Computed values

[HSE06] orthorhombic Ga4As2O9 [Pbam, #55]: calculated least direct gap = 4.93 eV, calculated band gap with spin-orbit coupling = 4.92 eV
[HSE06] 3R-AgScO2: calculated least direct gap = 4.16 eV, calculated band gap with spin-orbit coupling = 3.50 eV [experiment: optical gap = 3.8 eV (powder, diffuse reflectance)]
[r²SCAN] orthorhombic perovskite PZO [Pbam, #55]: volume = 14.4 Å³ per atom [experiment: volume = 14.27 Å³/atom (100 K, diffraction)]
[r²SCAN] orthorhombic TaVMo4 [Cmmm, #65], (100) surface plane: work function = 4.58 eV
[r²SCAN] monoclinic europium calcium oxyborate (Ca4EuO(BO3)3) [Cm, #8]: energy of formation = -3.13 eV per atom
[r²SCAN+rVV10] cubic Na3SbTe3 [P2_13, #198]: volume = 30.9 Å³ per atom
[r²SCAN+U] CoCrO3 [R-3]: net moment = 0.00 μB per atom
[HSE06] orthorhombic ordered Ga0.5Al0.5N [Pna2_1, #33]: calculated least direct gap = 4.39 eV
[r²SCAN+U+rVV10] rhombohedral manganese selenate (MnSeO4) [R-3, #148]: energy of formation = -1.18 eV per atom
[r²SCAN] monoclinic Cs2Li3WAs3Se [Pc, #7], (001) surface plane (remark: may be polar): surface energy = 0.66 J/m²
[r²SCAN] Ca2Ir2Al [Immm]: volume = 20.4 Å³ per atom
[r²SCAN] monoclinic LiY2SbO6 [P2_1/c, #14]: energy of formation = -2.89 eV per atom
[r²SCAN] La2YThN4 [P2/m]: shear modulus = 85 GPa, Young's modulus = 215 GPa
[r²SCAN] hexagonal La3Y2Ge3 [P6_3/mcm, #193], (0001) surface plane: work function = 2.44 eV
[r²SCANh] triclinic BiAuO2 [P-1, #2]: calculated least direct gap = 1.57 eV, density = 9.53 g/cm³
[r²SCAN] monoclinic PdGeTeO6 [C2, #5], spin polarisation off: density = 6.36 g/cm³, cohesive energy = 4.10 eV/atom
[r²SCAN] orthorhombic YScGa2 [Cmcm, #63]: density = 5.19 g/cm³, energy above competing phases = 113 meV/atom, cohesive energy = 4.08 eV/atom, states at Fermi level = 0.61 per eV per atom
[r²SCAN] tetragonal LuPt5Si [P4/mmm, #123]: energy of formation = -1.02 eV per atom
[r²SCAN] tetragonal TiZnGe [I4/mmm, #139]: net moment = 0.00 μB per atom
[r²SCAN] orthorhombic NaCoMnO4 [Pmmn, #59], (010) surface plane, another cut of the same face (remark: may be polar): surface energy = 1.39 J/m²
[r²SCAN+rVV10] tetragonal Hg7In2Se8S2 [P-4, #81]: volume = 27.5 Å³ per atom
[r²SCAN] rhombohedral Ti32CuC12N16 [R32, #155], spin polarisation off: energy of formation = -1.46 eV per atom
[derived from HSE06, and from the study of doping limits (r²SCAN, against HSE06's band edges)] Sc4Se5S [C2/m]: span between the two doping limits = 1.05 eV
[r²SCAN] rhombohedral Ti3Pd2C2 [R-3m, #166]: bulk modulus = 186 GPa